Computed values

## parkerite-type Pd3Bi2Se2, uniaxially strained by +1.5% along [001]
vdW-DF results
calculated bandgap energy: 0.00 eV
lab value: unstrained Pd3Bi2Se2 (C2/m): band gap = 0 eV (a metal, no gap)

## rutile-type ruthenium oxide
r²SCAN results
lattice parameter a: 4.483 angstrom
cell parameter along the c axis: 3.112 angstrom
calculated density: 7.064 g cm⁻³
mean nearest-neighbour distance: 1.936 angstrom
shortest O–neighbor distance in the first coordination shell: 1.936 angstrom
longest O bond length in the first coordination shell: 1.986 angstrom
lab value: a = 4.49, c = 3.11 Å (tetragonal), density = 6970 kg/m³ (tetragonal, 298 K)

## Zn2CdHg4STe6 (Cm)
BLYP results
remark: doubtful: it includes the strain energy of another functional's geometry
formation energy from the elements: -0.28 eV/atom

## Ti2Co3Al3 (P4mm)
GGA-PBEsol results
formation energy from the elements: -0.42 eV/atom

## B19 MoRh (Pmma), uniaxially strained by +2.4% along [100], zero transverse strain
r²SCAN results
near-Fermi-level density of states (DOS, window half-width ≈ 0.2 eV): 0.777 states/eV per atom
average v_F: 5.274 10⁵ m/s
energy relative to the unstrained structure: 13.20 meV per atom
uniaxial tensile stress (negative in compression): 11.85 GPa

## Na3SF (Pm-3m)
G0W0+BSE results
median optical transition energy: 7.388 eV

## FeCu3Ni3 (I4mm)
GGA-PBEsol results
net magnetic moment μ: 0.48 μ_B/atom

## cubic double perovskite strontium aluminum tantalate, uniaxially strained by -1% along [110]
HSE results
calculated minimum direct band gap: 4.743 eV
median optical transition energy: 10.69 eV